First-principles data

Cu2AgPSe4 (I-42m, tetragonal) | MS0 | effective mass of electrons: 0.09 m_e
InAu4Sc2Mg (R-3m, rhombohedral) | DFT-PBEsol | bulk modulus B0: 114 GPa
TiSc4As5 (I4/m, tetragonal), V_As^{×} (next to 5 Sc and 1 Ti), 40-site supercell | DFT (LDA) | DOS near EF (about ±0.4 eV): 0.416 states/eV per atom
ZnCu2Sr2 (Immm, orthorhombic) | PET-OMat-S (machine-learned potential) | Hill-averaged shear modulus GH: 14.79 GPa | Young's modulus E in the Hill approximation: 38.13 GPa | Poisson's ratio νH in the Hill approximation: 0.289 | polycrystalline longitudinal sound velocity: 3.218 km s⁻¹ | polycrystalline shear wave velocity: 1.754 km s⁻¹ | ΘD (elastic): 198.2 K
InAg2Ce (Fm-3m, cubic) | DFT-PBEsol | lattice parameter a: 6.994 angstrom | ρ_calc: 9.138 g/cm³ | mean nearest-neighbour distance: 3.028 angstrom | mean separation ⟨d⟩ between cerium and its 8 closest neighbors: 3.028 angstrom [experimental value: a = 7.108 Å (L21 type (Heusler))]
ordered GaSc1.5Al0.5N2P (Cm, monoclinic) | DFT-PBEsol | theoretical band-gap energy: 0.76 eV
γ2-Mn5Al8 (R3m), Nb substituting for Mn (next to 7 Al and 5 Mn), 1 in 10 | DFT-PBEsol (remark: doubtful) | ΔE_sub: 0.58 eV
InSe, (001) film, about 9 Å thick, with Al for the outermost In | DFT-r2SCAN | workfunction: 4.45 eV
InZnRhSr (R3m, rhombohedral), (11-20) facet, 6.6 Å slab | PET-OMAD-S (machine-learned potential) | E_surf: 0.88 J/m²
RuP3 (P-1, triclinic), Sn_P (site 4 of 6), 1 in every 36 substituted | rev-vdW-DF2 (remark: doubtful: it includes the strain energy of another functional's geometry) | ΔE_sub: 2.46 eV
Ni3Pt2 (I4/mmm, tetragonal), (110) facet, 5.7 Å slab | MEAM (force field) | E_surf: 1.96 J/m²
NpCl3 (neptunium trichloride) (P63/m, hexagonal), (0001) facet, 10.5 Å slab | DFT-HSE06 | E_vac − E_CBM: 2.66 eV
H4MnAs3NS6 (R3) | DFT (LDA) | theoretical maximum bandgap in the neighbourhood of the Fermi energy: 1.251 eV | theoretical electronic gap between occupied and empty levels: 1.251 eV [experimental value: band gap 2.08 eV (optical absorption edge)]
Rb4PtAs2 (R-3m), Sn substituting for As, 1 in 8 | DFT-PBEsol | ΔE_sub: 0.93 eV
Au3Pt (Pmm2, orthorhombic), V_Au^{×} (site 1 of 3), 32-atom supercell, Pt-rich conditions | OFR2 (remark: doubtful: it includes the strain energy of another functional's geometry) | formation enthalpy: 0.58 eV
InRbCs2I4 (P2/m, monoclinic), Te_I (next to 3 Cs, 1 In and 2 Rb), 1 in every 16 substituted | DFT-HSE06 | ΔE_sub: 1.89 eV
Co2Y2Mg3 (Cmmm, orthorhombic), (100) facet, 5.6 Å slab | DFT-HSE06 (remark: doubtful: it includes the strain energy of another functional's geometry) | E_surf: 1.17 J/m²
Fe4La2AsPN2 (Amm2, orthorhombic) | DFT-HSE06 | atomic volume: 15.7 Å³/atom
YPt2Si (Pnma), Ge substituting for Si, 1 in 8 | DFT-HSE06 | ΔE_sub: 0.51 eV
Ta2Nb2C3 (R-3m) | DFT-r2SCAN | DOS near EF (about ±0.2 eV): 0.292 states/eV per atom
cubic boron arsenide (F-43m, cubic), In_B, 1 in every 27 substituted | DFT-r2SCAN | lattice parameter a: 4.841 angstrom | mean dopant-site bond length (CN = 4): 2.401 angstrom | per-atom volume change ΔV/V0: 3.473 %
Ni2CoY3 (P4/mmm, tetragonal) | DFT-PBEsol | lattice parameter a: 3.312 angstrom | length of lattice vector c: 9.990 angstrom
In2Te5 (diindium pentatelluride) (Cmc21, orthorhombic) | PET-OMAD-S+D3(BJ) (machine-learned potential) | atomic volume: 30.7 Å³/atom [experimental value: In2Te5 (C2/c): volume 35.19 Å³/atom (diffraction)]
Ru2ZnAl3 (P4/mmm), (101) surface, 8.7 Å film | DFT-r2SCAN | mean nearest-neighbour distance: 2.503 angstrom | film thickness measured between the outermost atomic centers: 7.912 angstrom | closest atom–atom distance: 2.467 angstrom